{"compound": "Ga3PAs2", "space_group": "Cc", "system": "(010) surface, 5.9 Å film", "method": "TASK", "calculated smallest direct gap [eV]": 1.187}
{"compound": "orthorhombic As1 Nb3 P2(010) slab", "space_group": "Fdd2", "system": "14.3 Å film", "method": "r²SCAN", "remark": "doubtful: the gap is so narrow that the bands may be crossed or inverted", "calculated smallest direct gap [eV]": 0.172}
{"compound": "tetragonal ordered Sr0.8Ca0.2Te(110) slab", "space_group": "I4/mmm", "system": "6.6 Å film", "method": "HSE", "calculated smallest direct gap [eV]": 2.857}
{"compound": "rhombohedral Ag1 Cl1(11-20) slab", "space_group": "R3m", "system": "6.3 Å film", "method": "rev-vdW-DF2", "calculated smallest direct gap [eV]": 1.899, "measured": "bulk Ag1 Cl1 (Fm-3m): smallest direct gap = 5.1 eV (roughly, at an unstated temperature, from the absorption edge)"}
{"compound": "WMoS3Se", "space_group": "Pmn21", "method": "HSE06+D3", "calculated smallest direct gap [eV]": 2.067}
{"compound": "CsHSe", "space_group": "R3m", "method": "LDA", "remark": "doubtful: it relaxed to a cell whose proportions differ from the given one's by over 8%", "calculated smallest direct gap [eV]": 2.464}
{"compound": "ilmenite-type ZnSnO3(10-11) slab", "space_group": "R-3", "system": "13.1 Å film", "method": "HSE", "calculated smallest direct gap [eV]": 3.005, "measured": "bulk ZnSnO3 (R-3): band gap = 3.7 eV (powder, optical absorption)"}
{"compound": "monoclinic As3 Ga2 In2 Sb1(010) slab", "space_group": "Cm", "system": "10.6 Å film", "method": "GGA-PBEsol", "calculated smallest direct gap [eV]": 0.618}
{"compound": "trigonal Pt1 Se6 Sn2", "space_group": "P-31m", "system": "freestanding sheet, 2 layers", "method": "HSEsol", "calculated smallest direct gap [eV]": 1.893}
{"compound": "orthorhombic O2 Pb1(001) slab", "space_group": "Pnma", "system": "11.3 Å film", "method": "BEEF-vdW", "calculated smallest direct gap [eV]": 0.222}
{"compound": "orthorhombic Ni1 Pt2 Si3 Ti3(100) slab", "space_group": "Imm2", "system": "8.1 Å film", "method": "HISS", "calculated smallest direct gap [eV]": 0.340}
{"compound": "lapieite (CuNiSbS3)", "method": "HSE", "calculated smallest direct gap [eV]": 1.696}
{"compound": "Na2Li2PbSb2", "system": "(10-11) film, about 8 Å thick (on the ordered crystal's own axes)", "method": "TM", "calculated smallest direct gap [eV]": 0.513}
{"compound": "trigonal Cd2 S2 Se1 Sn1(11-20) slab", "space_group": "P3m1", "system": "9.9 Å film", "method": "HSE", "calculated smallest direct gap [eV]": 1.139}
{"compound": "K2HOBr", "space_group": "P21/m", "system": "(010) surface, 6.3 Å film", "method": "r2SCAN+D3(BJ)-ATM", "calculated smallest direct gap [eV]": 3.726}
{"compound": "RaCa2As2", "space_group": "P-3m1", "system": "(10-11) surface, 11.2 Å film", "method": "HSE", "calculated smallest direct gap [eV]": 2.046}
{"compound": "AuCuF6", "space_group": "R-3", "method": "r²SCAN", "remark": "doubtful: the gap is so narrow that the bands may be crossed or inverted", "calculated smallest direct gap [eV]": 0.337}
{"compound": "monoclinic Ge2 Si5(001) slab", "space_group": "C2/m", "system": "17.6 Å film, hydrogen-capped", "method": "HSE", "calculated smallest direct gap [eV]": 1.465, "surface energy relative to the bulk and H2 molecules [J/m²]": 0.129}
{"compound": "Pb5Se2Te3", "space_group": "Immm", "system": "(100) surface, 6.7 Å film", "method": "HSE", "remark": "doubtful: the cells may differ in a second way, such as a distortion that only some of them made, so their differences needn't come from the stated change", "calculated smallest direct gap [eV]": 0.837}
{"compound": "MgCu2SiSSe3", "space_group": "Cm", "method": "HSE", "calculated smallest direct gap [eV]": 2.249}
{"compound": "monoclinic Ba1 O6 V2(010) slab", "space_group": "C2/m", "system": "3.7 Å film", "method": "HSE", "calculated smallest direct gap [eV]": 4.312}
{"compound": "orthorhombic Ag2 Bi1 Sb1 Se4(110) slab", "space_group": "Imma", "system": "8.6 Å film", "method": "HSE12s", "calculated smallest direct gap [eV]": 1.485}
{"compound": "trigonal Ag1 Sc1 Te2", "space_group": "P-3m1", "method": "r²SCAN", "calculated smallest direct gap [eV]": 1.127}
{"compound": "monoclinic F6 In1 Ti1 Tl1(010) slab", "space_group": "Cm", "system": "9.1 Å film", "method": "HSE", "calculated smallest direct gap [eV]": 4.146}
{"compound": "tetragonal K1 Li1 S1", "space_group": "P4/nmm", "method": "HSE", "calculated smallest direct gap [eV]": 4.183}
{"compound": "monoclinic O3 Sr1 Zr1(110) slab", "space_group": "C2/c", "system": "11.1 Å film", "method": "optB88-vdW", "calculated smallest direct gap [eV]": 2.337}
{"compound": "monoclinic Au1 Ba1 Sc1 Se3", "space_group": "P21/m", "method": "HISS", "calculated smallest direct gap [eV]": 1.336}
{"compound": "CsZnAs", "space_group": "C2/m", "system": "(010) surface, 8.3 Å film", "method": "HSE", "calculated smallest direct gap [eV]": 1.462}
{"compound": "monoclinic Mg2 S3 Te1 Zn2(010) slab", "space_group": "Cm", "system": "10.0 Å film", "method": "HSE12", "calculated smallest direct gap [eV]": 3.635}
{"compound": "Ag2GeSiS4", "space_group": "Pmn21", "system": "(010) surface, 12.8 Å film", "method": "TASK", "calculated smallest direct gap [eV]": 2.680}
{"compound": "Be3ZnO4", "space_group": "I-42m", "system": "(100) surface, 4.0 Å film", "method": "HISS", "remark": "doubtful: the cells may differ in a second way, such as a distortion that only some of them made, so their differences needn't come from the stated change", "calculated smallest direct gap [eV]": 3.007}
{"compound": "monoclinic Ag1 Ba1 La1 S3(010) slab", "space_group": "P21/m", "system": "6.4 Å film", "method": "HISS+SOC", "calculated smallest direct gap [eV]": 2.598}